DFT results

We ran HSE12+SOC on the (100) surface of Pb3CdS4 (space group Imm2) (10.1 Å film) and found that its theoretical energy band gap is 1.48 eV.
When the (0 0 1) HfPdAu2 surface (space group #59) (film thickness 20.0 Å) is calculated with DFT-LDA, the electronic density of states near the Fermi level (within about 0.2 eV) is 0.470 states/eV per atom.
When CoMnS3 (space group P21/m) is calculated with DFT (PBEsol), the electronic density of states near the Fermi level (within about 0.2 eV) is 0.453 states/eV per atom, the spin polarisation near the Fermi level is -21.00 % and the largest on-site spin moment is 2.182 Bohr magnetons.
When Cd incorporated on the In sublattice in Cu6InO8 (space group #225) (1/4 substitution) is calculated with DFT-LDA, the electronic density of states near the Fermi level (within about 0.4 eV) is 0.449 states/eV per atom.
When MgLa2GeO6 (space group #148) is calculated with DD-r2SCANH, the theoretical max. energy gap near EF is 7.065 eV and the theoretical occupied-unoccupied gap is 7.065 eV.
We ran WC on PdNi (space group #12) and found that its electronic density of states near the Fermi level (within about 0.2 eV) is 1.510 states/eV per atom, its Fermi-surface average of vF is 2.380 10⁵ m/s, its spin polarisation near the Fermi level is -79.69 % and its largest on-site spin moment is 0.814 Bohr magnetons.
When Al incorporated on the Ga sublattice (site 1 of 2) in Ti8Ga4CN3 (space group #164) (25% Al doping) is calculated with MS-PBEl, the electronic density of states near the Fermi level (within about 0.4 eV) is 0.402 states/eV per atom.
When the (1 0 0) KTlS surface (space group #11) (film thickness 16.7 Å) is calculated with r2SCAN+SOC, the ionization potential (IP) is 3.49 eV.
We ran DFT-LDA on the (1 1 0) Ti2TaIr surface (space group #123) (film thickness 8.7 Å) (remark: doubtful: it includes the strain energy of another functional's geometry) and found that its γ_surf is 2.47 J/m².
We ran r2SCAN+rVV10 on Cd substituting for Au in Y2Rh3Au (space group R-3m) (1 in 4) and found that its ΔE_sub is 0.75 eV.
We ran MACE-MPA-0 (machine-learned potential) on a neutral B self-interstitial in VB3 (space group #166) (32-atom cell, V-rich growth conditions) and found that its formation energy is 1.95 eV.
We ran HSE12s on YPdAs2 (space group P4/nmm) and found that its electronic density of states near the Fermi level (within about 0.2 eV) is 0.565 states/eV per atom.
We ran HSE06 hybrid DFT on a slab cut parallel to the (100) plane of Ca2Pd2Cu (thickness ≈ 7 Å, indices referred to the ordered cell, Ba substituted for the outermost Ca) and found that its E_vac − EF is 2.38 eV.
When the (10-11) MgZn2N2 surface (space group #164) (film thickness 10.2 Å) is calculated with PET-OMat-S (machine-learned potential), the γ_surf is 0.84 J/m².
When a neutral O-site vacancy (site 1 of 4) in CdSnGe2O7 (space group #74) (44-atom supercell, elemental reference states) is calculated with SevenNet-l3i5 (machine-learned potential), the formation energy is 3.67 eV.
When Sb incorporated on the Bi sublattice (site 1 of 2) in a sheet of SnGeBi4Te8 (12.5% Sb doping) is calculated with HSE06 hybrid DFT, the theoretical max. energy gap near EF is 1.000 eV and the theoretical occupied-unoccupied gap is 1.000 eV.
When the (1 1 0) thortveitite-type scandium pyrogermanate surface (space group #12) (film thickness 10.3 Å) is calculated with DFT (PBEsol), the γ_surf is 0.90 J/m².
When a neutral O vacancy in AgCuO2 (space group P63/mmc) (32-atom cell, from the pure elements) is calculated with SevenNet-0 (machine-learned potential), the formation energy is 0.64 eV.
When Ti incorporated on the Al sublattice in 2H delafossite cuprous aluminate (1/18 substitution) is calculated with DFT (PBEsol), the ΔE_sub is 1.30 eV.
We ran HSE12 on the (1 0 0) BaFe2Si2 surface (space group #139) (film thickness 8.1 Å) (remark: doubtful) and found that its E_vac − EF is 3.29 eV.
When a neutral Ni-site vacancy in NiHg4 (space group #229) (25 atoms per supercell) is calculated with BEEF-vdW, the electronic density of states near the Fermi level (within about 0.4 eV) is 0.384 states/eV per atom.
We ran vdW-DF-C09 on I incorporated on the Te sublattice (6-fold site) in a sheet of Bi3Te4 (25% I doping) (remark: doubtful) and found that its E_vac − EF is 4.53 eV.
When As substituting for C in H3Sn2PCO3Cl2 (space group P-1) (1 in 4) is calculated with r2SCAN+rVV10, the length of lattice vector a is 4.714 Å, the cell length b is 6.253 Å, the lattice parameter c is 13.71 Å, the mean distance between the dopant and its 3 nearest neighbours is 1.584 Å and the relative variation of the volume per atom is 4.017 %.
When Y4Rh2Au (space group #166) is calculated with r2SCAN meta-GGA, the enthalpy of formation is -0.78 eV atom⁻¹.
We ran PET-OMAD-S (machine-learned potential) on the (1 0 0) HfTa2N surface (space group #129) (film thickness 4.9 Å) and found that its γ_surf is 2.58 J/m².
When O incorporated on the B sublattice in CuAl2-type diiron boride (25% O doping) is calculated with optB88-vdW+U, the electronic density of states near the Fermi level (within about 0.4 eV) is 0.318 states/eV per atom, the spin polarisation near the Fermi level is -29.60 %, the total spin magnetic moment of the cell is 22.46 Bohr magnetons and the largest on-site spin moment is 2.937 Bohr magnetons.
When the (1 1 0) In6AsSb5 surface (space group #38) (film thickness 8.4 Å) is calculated with vdW-DF-cx, the electronic density of states near the Fermi level (within about 0.2 eV) is 0.363 states/eV per atom.
We ran vdW-DF3-opt2 on a neutral N interstitial in Mg14GaSn (space group P-6m2) (32-atom cell) and found that its electronic density of states near the Fermi level (within about 0.4 eV) is 0.407 states/eV per atom.
When LaLuRh5B4 (space group #42) is calculated with MS-PBEl, the electronic density of states near the Fermi level (within about 0.4 eV) is 0.308 states/eV per atom.
When the (1 0 0) ordered Mg0.25Zn0.75O surface (space group #139) (film thickness 6.4 Å) is calculated with HSE06 hybrid DFT, the theoretical energy band gap is 2.64 eV. As measured, Mg0.25Zn0.75O (alloy, wurtzite, P63mc) has a band gap of 3.8 eV (film, 300 K, optical absorption).
When Mg3Be3NiO8 (space group C2/m) is calculated with AK13 (remark: doubtful), the average electron effective mass is 1.29 m_0.
When Sc4As2PSe (space group #123) is calculated with MS1, the theoretical energy band gap is 0.00 eV.